Simulation summary

Q: What does DFT-PBE give for a (100) slab of Ga2NP [#31] (d_slab = 3.5 Å)?
A: The VBM depth below vacuum is 5.4 eV.

Task: estimate the DFT (LDA) result for a sheet of BN [P-6m2] (2 layers).
Answer: cleaving energy 0.2 J/m²

Q: What does PET-OMat-S (machine-learned potential) give for L12 AlCu3?
A: The V/N is 12 Å^3/atom.

Task: estimate the DFT-PBEsol result for a (10-10) slab of AuScO2 [#194] (d_slab = 11.2 Å).
Answer: VBM depth below vacuum 5.2 eV

In experiments on TaS2 (P63/mmc), the work function is 5.6 eV.
Task: estimate the MS2 result for a sheet of 3R-tantalum disulphide (2-layer stack).
Answer: E_vac − E_F 6.1 eV

Task: estimate the PET-OMat-S (machine-learned potential) result for AuCuSb [#25].
Answer: V/N 19 Å^3/atom

Q: What does DFT-PBE give for InGa3PSb3 [R3m]?
A: The cell parameter a is 8.678 angstrom, the lattice parameter c is 10.68 angstrom, the mass per unit volume is 5.149 g/cc, the mean nearest-neighbor separation is 2.572 angstrom and the mean interatomic distance between antimony and its 4 nearest neighbouring atoms is 2.716 angstrom.

Q: What does PBEsol+D3(BJ) give for Ge substituting for Ga in GaAl5N6 [P3m1] (1 in 4)?
A: The calculated widest DOS gap near the Fermi level E_F is 3.220 eV and the calculated E_gap (HOMO-LUMO) is 0.000 eV.

Task: estimate the DFT-PBEsol result for the (100) surface of Al3Sn [I4/mmm] (10.6 Å film).
Answer: mean nearest-neighbor separation 2.946 angstrom, slab thickness d between the centres of the outermost atoms 8.697 angstrom and shortest interatomic distance 2.916 angstrom

Q: What does DFT (r2SCAN) give for La substituting for Ca in CaCH2O3Cl [C2/m] (1 in 4)?
A: The cell parameter a is 9.851 angstrom, the cell parameter along the b axis is 7.314 angstrom, the lattice parameter c is 7.054 angstrom, the mean dopant-site bond length (CN = 6) is 2.512 angstrom and the ΔV_atom/V_atom is 2.468 %.

Q: What does DFT-PBE give for the (110) surface of Fe3Co2Ni [P4/mmm] (8.1 Å film)?
A: The γ_surf is 2.0 J/m².

Task: estimate the DFT-PBEsol result for a (110) slab of sodium iodide [#225] (d_slab = 9.1 Å).
Answer: mean nearest-neighbor separation 3.087 angstrom, slab thickness d between the centres of the outermost atoms 6.990 angstrom and shortest interatomic distance 3.063 angstrom

Task: estimate the DFT-PBE result for a (100) slab of Fe2Co [#69] (d_slab = 5.7 Å).
Answer: spin polarization P close to the Fermi level -66.23 % and largest atomic spin magnetic moment 2.911 μB

As measured, In2O3 (Ia-3) has an electron affinity of 4.45 eV.
Task: estimate the DFT (LDA) result for a (0001) slab of corundum-type diindium trioxide (d_slab = 9.6 Å).
Answer: conduction band minimum below the vacuum level 5.2 eV

Q: What does DFT-PBE give for Ba3HfTi2O9 [#25]?
A: The cell parameter a is 4.094 angstrom, the cell parameter along the b axis is 12.16 angstrom and the lattice parameter c is 4.201 angstrom.

Task: estimate the DFT (LDA) result for Ba3GeO5 [#140] (remark: doubtful: it includes the strain energy of another functional's geometry).
Answer: E_f -2.8 eV per atom

Q: What does DFT (LDA) give for a (10-10) slab of palladium ditelluride [#164] (d_slab = 14.0 Å)?
A: The density of states within about 0.2 eV of the Fermi energy is 0.381 states/eV per atom.

Q: What does DFT-PBEsol give for In4NP2As [#160] (remark: without LO-TO splitting)?
A: The maximum zone-center phonon frequency (no LO-TO splitting) is 498 cm-1.

Task: estimate the DFT-PBE result for a neutral S vacancy in MnS [Cmc21] (32-atom cell).
Answer: average outward displacement of the defect's nearest neighbors -0.405 angstrom and largest atomic shift in the host crystal 0.445 angstrom

Task: estimate the HSE06@PBE result for a sheet of Bi3SbSeTe5 [Pm] (2 layers).
Answer: calculated minimum direct band gap 0.827 eV

Q: What does DFT-PBE give for TlInGeCl3I3 [#160]?
A: The V/N is 37 Å^3/atom.

Q: What does DFT (LDA) give for neutral As_Mg in MgZn2As2P4 [#111] (36-atom supercell, referenced to the pure elements)?
A: The energy of formation is 1.6 eV.

Q: What does PET-OMat-S (machine-learned potential) give for Ta_Zr in ZrNbO4 [#115] (1 out of 4)?
A: The ΔE_sub is 2.7 eV.

Q: What does DFT-PBE give for Cu_Mn (site 2 of 2) in ZnMnS2 [#156] (x_Cu = 25%)?
A: The cell parameter a is 3.860 angstrom, the lattice parameter c is 12.68 angstrom, the mean dopant-site bond length (CN = 4) is 2.327 angstrom and the ΔV_atom/V_atom is -3.684 %.